formula; space group; case; experimental value; theory; result
Cd5Se2Te3; R3m; -; -; GGA-PBE; "lattice parameter a 4.571 Å; c-axis lattice parameter 55.89 Å; D_calc 5.432 g/cm3; average nearest-neighbour interatomic distance 2.769 Å"
Er2Co3CrGe4; P-4m2, tetragonal; -; -; GGA-PBE; "lattice parameter a 3.951 Å; c-axis lattice parameter 10.31 Å"
Co5Ni2SiGe3; P-6m2, hexagonal; -; -; GGA-PBEsol; "lattice parameter a 3.885 Å; c-axis lattice parameter 9.756 Å; D_calc 8.567 g/cm3; average nearest-neighbour interatomic distance 2.302 Å; shortest center-to-vertex distance in the Si coordination polyhedron 2.243 Å; distance from silicon to the furthest atom in its first coordination sphere 2.543 Å"
YCu4Al8; I4/mmm, tetragonal; -; a = 8.72, c = 5.16 Å (CeMn4Al8 type); GGA-PBE; "lattice parameter a 8.804 Å; c-axis lattice parameter 5.137 Å; D_calc 4.662 g/cm3; average nearest-neighbour interatomic distance 2.636 Å"
Sr3GeS; P3m1, trigonal; biaxially strained by +2% in the (0001) plane; -; GGA-PBEsol; "lattice parameter a 4.947 Å; c-axis lattice parameter 8.361 Å; D_calc 3.444 g/cm3; average nearest-neighbour interatomic distance 3.053 Å; shortest center-to-vertex distance in the S coordination polyhedron 3.003 Å; distance from sulfur to the furthest atom in its first coordination sphere 3.022 Å"
WMo3N2; Cm; -; -; r²SCAN; "lattice parameter a 9.140 Å; lattice constant b 4.244 Å; c-axis lattice parameter 8.505 Å; D_calc 11.46 g/cm3; average nearest-neighbour interatomic distance 2.110 Å; β angle of the conventional unit cell 118.6 °"
AgIn; P-6m2; -; -; GGA-PBE; "lattice parameter a 3.248 Å; c-axis lattice parameter 4.686 Å; D_calc 8.638 g/cm3; average nearest-neighbour interatomic distance 3.001 Å; shortest center-to-vertex distance in the Ag coordination polyhedron 3.001 Å; distance from silver to the furthest atom in its first coordination sphere 3.248 Å"
MnP-type NiSi; Pnma; +1.5% biaxial strain in the (001) plane; "NiSi (Pnma): a = 5.173, b = 3.338, c = 5.605 Å (diffraction, on the paper's own axes); unstrained NiSi (B31 (MnP type), Pnma): density 5.86 g/cm³"; GGA-PBEsol; "lattice parameter a 5.158 Å; lattice constant b 3.426 Å; c-axis lattice parameter 5.417 Å; D_calc 6.021 g/cm3; average nearest-neighbour interatomic distance 2.276 Å; shortest center-to-vertex distance in the Si coordination polyhedron 2.276 Å"
ordered W0.25Mo0.75N; P-3m1, trigonal; -; -; LDA; "lattice parameter a 2.822 Å; c-axis lattice parameter 11.30 Å; D_calc 11.25 g/cm3; average nearest-neighbour interatomic distance 2.142 Å"
ordered Ga0.8Al0.2P; I-4m2, tetragonal; -; -; GGA-PBE; "lattice parameter a 3.896 Å; c-axis lattice parameter 27.51 Å; D_calc 3.665 g/cm3; average nearest-neighbour interatomic distance 2.383 Å"
scheelite-type potassium tetraoxotechnetate(VII); -; at p = 6 GPa; KTcO4 (I41/a) at ambient pressure: a = 5.63, c = 12.867 Å; GGA-PBE; "lattice parameter a 5.449 Å; c-axis lattice parameter 12.23 Å; D_calc 3.677 g/cm3; average nearest-neighbour interatomic distance 1.876 Å; shortest center-to-vertex distance in the K coordination polyhedron 2.655 Å; distance from potassium to the furthest atom in its first coordination sphere 2.699 Å"
MgTe3; P-421m, tetragonal; biaxially strained by -2% in the (001) plane; -; GGA-PBEsol; "lattice parameter a 7.616 Å; c-axis lattice parameter 4.432 Å; D_calc 5.259 g/cm3; average nearest-neighbour interatomic distance 2.823 Å; shortest center-to-vertex distance in the Mg coordination polyhedron 2.812 Å; distance from magnesium to the furthest atom in its first coordination sphere 2.812 Å"
NbMoCN; P3m1, trigonal; -; -; GGA-PBE; "lattice parameter a 2.932 Å; c-axis lattice parameter 5.781 Å; D_calc 8.290 g/cm3; average nearest-neighbour interatomic distance 2.206 Å"
ordered Mg0.4Cd0.6Te; R3m, rhombohedral; uniaxial [0001] strain of -2%; -; r²SCAN; "lattice parameter a 4.641 Å; c-axis lattice parameter 55.22 Å; D_calc 4.953 g/cm3; average nearest-neighbour interatomic distance 2.800 Å; shortest center-to-vertex distance in the Cd coordination polyhedron 2.821 Å; distance from cadmium to the furthest atom in its first coordination sphere 2.834 Å"
B2AsN; P-4m2; -; -; GGA-PBEsol; "lattice parameter a 2.973 Å; c-axis lattice parameter 4.278 Å; D_calc 4.855 g/cm3; average nearest-neighbour interatomic distance 1.772 Å"
wurtzite cadmium(II) selenide; P63mc, hexagonal; -; a = 4.309, c = 7.034 Å (hexagonal), density 5.74 g/cm³ (300 K); GGA-PBEsol; "lattice parameter a 4.296 Å; c-axis lattice parameter 7.012 Å; D_calc 5.672 g/cm3; average nearest-neighbour interatomic distance 2.629 Å"
InAlO3; R32, rhombohedral; biaxially strained by +1% in the (0001) plane; -; GGA-PBEsol; "lattice parameter a 5.240 Å; c-axis lattice parameter 13.48 Å; D_calc 5.898 g/cm3; average nearest-neighbour interatomic distance 1.980 Å; shortest center-to-vertex distance in the In coordination polyhedron 2.088 Å; distance from indium to the furthest atom in its first coordination sphere 2.296 Å"
SnSi6C7; R3m, rhombohedral; biaxially strained by +3% in the (0001) plane; -; r²SCAN; "lattice parameter a 3.243 Å; c-axis lattice parameter 53.98 Å; D_calc 3.762 g/cm3; average nearest-neighbour interatomic distance 1.901 Å; shortest center-to-vertex distance in the C coordination polyhedron 1.845 Å; distance from carbon to the furthest atom in its first coordination sphere 2.071 Å"
CuPt-ordered In0.5Ga0.5As; R3m, rhombohedral; biaxially strained by +1% in the (0001) plane; -; GGA-PBE; "lattice parameter a 4.263 Å; c-axis lattice parameter 20.63 Å; D_calc 5.130 g/cm3; average nearest-neighbour interatomic distance 2.547 Å; shortest center-to-vertex distance in the Ga coordination polyhedron 2.485 Å; distance from gallium to the furthest atom in its first coordination sphere 2.576 Å"
ordered Na0.5Li0.5Se; P63/mmc, hexagonal; -; -; r²SCAN; "lattice parameter a 4.487 Å; c-axis lattice parameter 10.23 Å; D_calc 3.498 g/cm3; average nearest-neighbour interatomic distance 2.681 Å"
Nd2Ni3SiGe4; Ibam, orthorhombic; -; -; GGA-PBE; "lattice parameter a 9.814 Å; lattice constant b 11.75 Å; c-axis lattice parameter 5.920 Å"
ordered Ta0.5Nb0.5Ru; P4mm, tetragonal; at p = 8 GPa; -; GGA-PBEsol; "lattice parameter a 2.999 Å; c-axis lattice parameter 26.86 Å; D_calc 13.08 g/cm3; average nearest-neighbour interatomic distance 2.668 Å; shortest center-to-vertex distance in the Ta coordination polyhedron 2.625 Å; distance from tantalum to the furthest atom in its first coordination sphere 3.363 Å"
wurtzite Si0.5Ge0.5; -; uniaxial [0001] strain of -3.6%; -; GGA-PBE; "lattice parameter a 3.974 Å; c-axis lattice parameter 6.292 Å; D_calc 3.887 g/cm3; average nearest-neighbour interatomic distance 2.391 Å; shortest center-to-vertex distance in the Si coordination polyhedron 2.391 Å; distance from silicon to the furthest atom in its first coordination sphere 2.415 Å"
Hg3Zn3S5Se; P3m1, trigonal; biaxially strained by -1% in the (0001) plane; -; GGA-PBEsol; "lattice parameter a 3.927 Å; c-axis lattice parameter 20.12 Å; D_calc 6.409 g/cm3; average nearest-neighbour interatomic distance 2.395 Å; shortest center-to-vertex distance in the Se coordination polyhedron 2.434 Å; distance from selenium to the furthest atom in its first coordination sphere 2.609 Å"